DFT results

| Formula | Symmetry | Case | measured | Functional | Remark | Result |
|---|---|---|---|---|---|---|
| Sr4HgPb2 | R-3m | - | - | HSE06 | doubtful | CBM effective mass 0.36 m_e |
| Zr2ZnN | Cmcm | - | - | PBEsol | - | transverse elastic wave velocity in the polycrystal 3.479 km/s; Θ_D (elastic) 464.8 K |
| NbWSi2C4 | P3m1 | neutral W vacancy, 32-atom cell | - | TM | - | density of states within about 0.4 eV of the Fermi energy 0.289 states/eV per atom |
| O₇PbTi₃ | P2₁/m | point defect Zr_{Ti} (site 3 of 3), 1 out of 12 | - | PBEsol | - | substitution energy E_sub -0.63 eV |
| In3PAs2 | Pm | - | - | PBEsol | - | volume per atom 27.3 Å³/atom |
| Cr3Si-type PtTa₃ | - | - | - | r2SCAN | - | crystallographic density D_x 17.74 g/cm3; average nearest-neighbor distance ⟨d_NN⟩ 2.661 Å; lattice parameter a 5.169 Å; average bond length from Ta to its 14 closest atoms 3.004 Å |
| Co₂Fe₃Rh(110) | P4/mmm | 4.0 Å thick | - | PBEsol | - | average nearest-neighbor distance ⟨d_NN⟩ 2.359 Å; film thickness (nucleus to nucleus) 2.029 Å; min. internuclear distance 2.327 Å |
| USb₂ (uranium diantimonide) | P4/nmm | - | ordered moment 1.88 μB (for U) | LDA | - | density of states within about 0.4 eV of the Fermi energy 2.241 states/eV per atom; largest local magnetic moment (spin contribution) 1.717 μ_B |
| BaInP | Pnma | - | - | rMS-RPBEl | - | density of states within about 0.4 eV of the Fermi energy 0.181 states/eV per atom |
| AuBa₂Ge₃In₄ | C222 | point defect Bi_{Ge} (4-fold site), 1 out of 9 | - | rev-vdW-DF2 | - | density of states within about 0.4 eV of the Fermi energy 0.402 states/eV per atom |
| GeMg₂N₄Si | Pmn2₁ | point defect In_{Si}, 1 out of 4 | - | PBEsol | - | net spin magnetic moment per cell 1 μ_B; largest local magnetic moment (spin contribution) 0.154 μ_B |
| ordered WS₁.₅Te₀.₅ | P2/m | - | - | HSE06+D3(BJ) | - | computed largest gap near E_F 1.141 eV; computed energy gap between occupied and unoccupied states 1.141 eV |
| Se₃Ti₂ | P2₁/m | - | - | PBEsol | - | density of states within about 0.4 eV of the Fermi energy 0.686 states/eV per atom |
| Ag₃BiCd₂O₆ | C2/m | point defect H_{O} (site 2 of 2), 1 out of 18 | - | r2SCAN | doubtful: the average over energy may be far from the value at the Fermi level itself, and can even change the other way | density of states within about 0.4 eV of the Fermi energy 0.092 states/eV per atom |
| Cu₂PdPt | - | (110) slab, t ≈ 8 Å, outermost Cu atoms replaced with Au | - | LDA | doubtful | density of states within about 0.2 eV of the Fermi energy 0.989 states/eV per atom |
| AgBa₄Zn | P4/mmm | point defect Mg_{Zn}, 1 out of 4 | - | HSE06 | - | density of states within about 0.4 eV of the Fermi energy 0.933 states/eV per atom |